DFT results

formula, symmetry, case, theory, remark, result, measured
cubic SnTe, -, +0.8% uniaxial strain parallel to [110], DFT-PBEsol, -, "energy difference ΔE with respect to the unstrained lattice 0.318 meV per atom; σ (uniaxial, tension positive) 0.418 GPa", -
Ba2CuB6O12, "R-3, no. 148", -, DFT-PBEsol, -, D_calc 4.188 g/cm3; nearest-neighbor distance averaged over all atoms 1.520 Å; cell length a 7.044 Å; lattice parameter c 16.47 Å; Cu-site bond length averaged over the 6 nearest neighbours 2.122 Å, -
Ba2ZrPbO6, P4/mmm, +3% uniaxial strain along [001], PW91, -, computed electronic band gap 0.0 eV, -
Cd6Se5Te, Cm, +1.6% biaxial strain in the (100) plane, DFT (LDA), -, cell length a 21.94 Å; unit-cell edge length b 4.379 Å; lattice parameter c 7.152 Å; D_calc 5.784 g/cm3; nearest-neighbor distance averaged over all atoms 2.630 Å; shortest center-to-vertex distance in the Te coordination polyhedron 2.750 Å, -
Cu2MnBr6, -, sheet, DFT-PBE, -, cell length a 6.716 Å; nearest-neighbor distance averaged over all atoms 2.373 Å; vertical distance between the top and bottom atoms 2.981 Å; shortest center-to-vertex distance in the Br coordination polyhedron 2.355 Å; longest Br bond length in the first coordination shell 2.515 Å, -
Ti4InAlN2, "P-6m2, no. 187", (11-20) in-plane biaxial strain of +2.4%, PET-OMAD-S (machine-learned potential), -, energy difference ΔE with respect to the unstrained lattice 13.45 meV per atom; mean biaxial stress (tension positive) 6.457 GPa, -
Ti2ZnSn, "Pmmm, no. 47", at a pressure of 3 GPa, r²SCAN+rVV10, -, volume 17 Å³ per atom, -
AgRu, P-6m2, -, DFT-PBEsol, -, net spin moment 0.1 μ_B/atom, -
ordered W0.5Mo0.5O3, "P4mm, no. 99", -, DFT-PBE, -, lowest ω_opt(Γ) (< 0 if imaginary) -724.3 cm-1, -
zinc-blende InP, -, -2% uniaxial strain parallel to [111], DFT-PBEsol, -, CBM effective mass 0.05 m_e, unstrained InP (F-43m): electron mass 0.077 m_e (at Γ)
TaNb2AsO10, "Pm, no. 6", "uniaxial ε_[010] = -3%, ε⊥ = 0", DFT (LDA), doubtful: the gap is so narrow that the bands may be inverted, CBM effective mass 0.80 m_e, -
Pb3ZrTi2O9, P4mm, -, DFT-PBE, without LO-TO splitting, highest-frequency Γ mode without LO–TO splitting 857 cm-1, -
Ag4CuNiSn2, "Pm, no. 6", (100) in-plane biaxial strain of +2.4%, DFT-PBE, -, cell length a 5.089 Å; unit-cell edge length b 4.719 Å; lattice parameter c 5.968 Å; D_calc 9.173 g/cm3; nearest-neighbor distance averaged over all atoms 2.767 Å; shortest center-to-vertex distance in the Ni coordination polyhedron 2.709 Å, -
Li2FeTe2, "P-4m2, no. 115", nonmagnetic calculation, DFT-PBE, -, cell length a 4.269 Å; lattice parameter c 6.469 Å; D_calc 4.576 g/cm3; nearest-neighbor distance averaged over all atoms 2.622 Å, -
ZnIn2S4, -, "sheet, uniaxial strain εxx = -1.5%, x ∥ shortest lattice vector", PET-OMat-S (machine-learned potential), -, energy difference ΔE with respect to the unstrained lattice 1.190 meV per atom; uniaxial stress (tension positive) -1.367 N/m, -
NiSi2, Fm-3m, at 3 GPa, DFT-PBEsol, without LO-TO splitting, highest-frequency Γ mode without LO–TO splitting 346 cm-1, -
Sr2ZrSnO6, "I4/m, no. 87", (001) in-plane biaxial strain of +2.25%, DFT-r2SCAN, -, volume 14 Å³ per atom, -
KLaSn2O6, "P4/mmm, no. 123", (110) in-plane biaxial strain of +1%, PET-OMat-S+D3(BJ) (machine-learned potential), -, volume 14 Å³ per atom, -
β-tin Si, "I41/amd, no. 141", +2.4% uniaxial strain parallel to [110], DFT-PBEsol, -, "average DOS within approximately ±0.2 eV of the Fermi level 0.361 states/eV per atom; mean Fermi velocity ⟨vF⟩ 12.77 10⁵ m/s; σ (uniaxial, tension positive) 3.781 GPa", -
ordered Ga0.5Al0.5N, "P3m1, no. 156", -, PET-OMAD-S (machine-learned potential), -, ΔE relative to the Pm configuration 1.488 meV per atom, -
Ba3LuV4O12, "R-3m, no. 166", -, PBE+U, -, volume 12 Å³ per atom, -
ordered Mg0.5Zn0.5O, "P3m1, no. 156", (11-20) in-plane biaxial strain of +3%, DFT-PBEsol, -, volume 12 Å³ per atom, -
ordered GeS0.5Se0.5, -, "sheet, isotropic in-plane strain of +1.5%", DFT-PBE, -, lowest ω_opt(Γ) (< 0 if imaginary) 77.72 cm-1, -
Si2CrMo2N5, R3m, -, DFT-r2SCAN, not the ground state, average DOS within approximately ±0.2 eV of the Fermi level 0.340 states/eV per atom; spin polarisation of the electronic states near the Fermi level 5.41 %; maximum atom-resolved spin moment 2.262 Bohr magnetons, -
SnGeSi4, "Imm2, no. 44", -, DFT-HSE06, -, computed minimum vertical band gap 0.943 eV, -
sulvanite-type Cu3TaTe4, -, -, PET-OMAD-S (machine-learned potential), -, K0 32 GPa, -
ordered AlAs0.5Sb0.5, "P3m1, no. 156", -, DFT (LDA), -, cell length a 4.151 Å; lattice parameter c 13.69 Å; D_calc 4.074 g/cm3; nearest-neighbor distance averaged over all atoms 2.516 Å, -
t-ZrO2, -, under +1.12% shear between [110] and [001], HSE06@PBE, -, computed minimum vertical band gap 6.206 eV, "ZrO2 (tetragonal, P42/nmc): smallest direct gap 5.87 eV (film, nanostructure, 5 nm layers in Al2O3 nanolaminate, Al2O3 absorption subtracted, optical transmission and reflection)"
MgO, "Fm-3m, no. 225", (111) in-plane biaxial strain of +1.5%, CHGNet 0.3.0 (machine-learned potential), -, energy difference ΔE with respect to the unstrained lattice 3.773 meV per atom; mean biaxial stress (tension positive) 4.088 GPa, -
Fe2PtNi, Pmmm, +2.4% uniaxial strain along [010], DFT-PBEsol, -, "average DOS within approximately ±0.2 eV of the Fermi level 0.644 states/eV per atom; mean Fermi velocity ⟨vF⟩ 4.101 10⁵ m/s; spin polarisation of the electronic states near the Fermi level -39.51 %; maximum atom-resolved spin moment 2.684 Bohr magnetons; energy difference ΔE with respect to the unstrained lattice 4.365 meV per atom; σ (uniaxial, tension positive) 4.947 GPa", -
NaScO2, "I41/amd, no. 141", -, DFT-PBEsol, -, volume 11 Å³ per atom, NaScO2 (R-3m): volume 11.77 Å³/atom (diffraction)
V4CP2, "P-62m, no. 189", -, DFT-PBE, -, net spin moment 0.0 μ_B/atom, -